- calcium iodide [P4_2/mnm]: r2SCAN meta-GGA cell volume per atom 43 Å³/atom
- In2PAs [Pmn2_1]: GFN1-xTB (tight binding) cell volume per atom 27 Å³/atom
- BaInP [I41md], at 3 GPa: DFT-LDA cell volume per atom 27 Å³/atom
- TaNbN2 [P-6], -1.6% biaxial strain in the (0001) plane: DFT (PBE) cell volume per atom 11 Å³/atom
- YScAlN3 [P3m1], uniaxial strain ∥ [1-100]: -0.8%: PET-OMat-S+D3(BJ) (machine-learned potential) cell volume per atom 11 Å³/atom
- CoPtNi6Si4 [Pm]: DFT (PBE) cell volume per atom 12 Å³/atom
- B1 zinc(II) oxide: PET-OMat-S (machine-learned potential) cell volume per atom 10 Å³/atom [measured: ZnO (P63mc): volume 11.80 Å³/atom (diffraction)]
- Ta2VNb3C6 [C2/m], +1.5% biaxial strain in the (100) plane: PET-OMAD-S (machine-learned potential) cell volume per atom 11 Å³/atom
- Hf3Pt [P6_3/mmc], under 5 GPa: SevenNet-0 (machine-learned potential) cell volume per atom 19 Å³/atom
- AlB3As4 [P-43m], -1.5% equibiaxial strain in (001): DFT (PBEsol) cell volume per atom 16 Å³/atom
- SnGeSi6 [R3m], +3.6% equibiaxial strain in (0001): GFN1-xTB (tight binding) cell volume per atom 24 Å³/atom
- tetragonal SrZrO3 [I4/mcm]: PET-MAD-S 1.6 (machine-learned potential) cell volume per atom 14 Å³/atom [measured: SrZrO3 (Pnma): volume 13.79 Å³/atom (diffraction)]
- fluorite-type Al2Cu: DFT (PBEsol) cell volume per atom 16 Å³/atom [measured: Al2Cu (I4/mcm): volume 14.96 Å³/atom (diffraction)]
- TaNb3As2Bi2 [Pmm2]: PET-OMat-S (machine-learned potential) cell volume per atom 21 Å³/atom
- B3P2N [Cmc21]: r2SCAN meta-GGA cell volume per atom 10 Å³/atom
- Ge3HfO8 [Immm]: DFT (PBE) cell volume per atom 11 Å³/atom
- rhombohedral potassium iodate, optimized starting from the rhombohedral R3 phase: r2SCAN meta-GGA cell volume per atom 18 Å³/atom [measured: KIO3 (P1): volume 17.76 Å³/atom (diffraction)]
- CdCl2 [P42/mnm]: DFT (PBE) cell volume per atom 27 Å³/atom [measured: CdCl2 (R-3m): volume 24.94 Å³/atom (diffraction)]
- Pd2SnSi [Pmn2_1]: PET-MAD-S 1.6 (machine-learned potential) cell volume per atom 17 Å³/atom
- SiGe [P3m1]: r2SCAN meta-GGA cell volume per atom 21 Å³/atom
- cubic perovskite BZO, -1% equibiaxial strain in (110): MACE-MPA-0+D3(BJ) (machine-learned potential) cell volume per atom 15 Å³/atom [measured: unstrained BaZrO3 (Pm-3m): volume 14.73 Å³/atom (diffraction)]
- face-centered cubic platinum: r2SCAN meta-GGA cell volume per atom 15 Å³/atom [measured: volume 15.09 Å³/atom (diffraction)]
- scandium aluminate [I4/mcm], under 12 GPa: DFT (PBEsol) cell volume per atom 9 Å³/atom [measured: ScAlO3 (Pnma) at ambient pressure: volume 9.30 Å³/atom (283 K, diffraction)]
- SnPbS2 [R-3m]: DFT (PBEsol) cell volume per atom 25 Å³/atom
- Na3SI [Pm-3m], initialized in Pm-3m symmetry: PBEsol+D3 cell volume per atom 29 Å³/atom
- Ruddlesden-Popper Sr2ZrO4: rigid-ion Morse (force field) cell volume per atom 16 Å³/atom
- In2B5AlN8 [P3m1]: PET-MAD-S 1.6 (machine-learned potential) cell volume per atom 9 Å³/atom
- BaCa2F6 [P-3m1], -0.8% equibiaxial strain in (0001): DFT (PBEsol) cell volume per atom 15 Å³/atom
- Hf3Zr2S3Se7 [P3m1], -1.5% biaxial strain in the (0001) plane: r2SCAN+D3(BJ) cell volume per atom 24 Å³/atom
- AlB2-type thorium disilicide: DFT-LDA cell volume per atom 20 Å³/atom [measured: volume 20.38 Å³/atom (diffraction)]
- wurtzite aluminum antimonide: DFT (PBE) cell volume per atom 30 Å³/atom [measured: AlSb (F-43m): volume 28.86 Å³/atom (diffraction)]
- Fe5Ni [P-3m1]: EAM (force field) cell volume per atom 12 Å³/atom